Calculated properties

CoIrSi<sub>2</sub> (100) surface in #4, 13.7 Å thick layer
functional: PBE
remark: doubtful: it includes the strain energy of another functional's geometry
surface energy: 2.1 J/m2

ordered Na<sub>1.75</sub>Li<sub>0.25</sub>Se in #215
functional: PBE
remark: doubtful
hole mass (harmonic mean over directions): 0.765 m_e

ordered Si<sub>0.75</sub>Ge<sub>0.25</sub>O<sub>2</sub> in #1
functional: PBEsol+D3
remark: doubtful: it includes the strain energy of another functional's geometry
energy of formation: -2.4 eV/atom

Au<sub>2</sub>Ba (11-20) surface in #191, 7.2 Å thick layer
functional: r2SCAN
remark: doubtful: it includes the strain energy of another functional's geometry
surface energy: 0.7 J/m2

Al<sub>2</sub>GaN<sub>3</sub> in #8, substitutional Si on the Al site (site 2 of 4), site fraction 1/8
functional: r2SCAN
computed widest gap near the Fermi level: 3.305 eV
computed gap between filled and empty levels: 0.000 eV
measured: Al2GaN3 (alloy, P63mc): band gap 4.87 eV (film, optical transmittance and reflectance)

Al<sub>3</sub>CoRu<sub>2</sub> in #65
functional: r2SCAN+rVV10
remark: doubtful
density of states within about 0.4 eV of the Fermi level: 0.585 states/eV per atom

Ru<sub>2</sub>WZr<sub>3</sub>Si<sub>3</sub> in #38
functional: PET-OMat-S (machine-learned potential)
remark: without LO-TO splitting
top optical phonon: 395 cm-1

K4HgP2 in R-3m, (11-20) surface, 5.6 Å film
functional: PBE
remark: doubtful: it includes the strain energy of another functional's geometry
surface energy: 0.2 J/m2

ordered Hf<sub>0.75</sub>Zr<sub>0.25</sub>O<sub>2</sub> in #121
functional: SevenNet-0 (machine-learned potential)
volume: 11 Å³/atom

AlBN<sub>2</sub>, sheet
functional: HSE06
electron affinity: 1.7 eV

eta-AuSn4 in Ccce, (001) surface, 9.8 Å film
functional: r2SCAN+rVV10
remark: doubtful: it includes the strain energy of another functional's geometry
surface energy: 0.7 J/m2

ordered Al<sub>0.5</sub>In<sub>0.5</sub>N in #8
functional: PW91
computed band gap: 1.4 eV
measured: Al0.5In0.5N (alloy, wurtzite, P63mc): optical gap 2.56 eV (film, sputtered on sapphire, degenerate n-type 10^20-10^21 cm-3, Burstein-Moss shifted)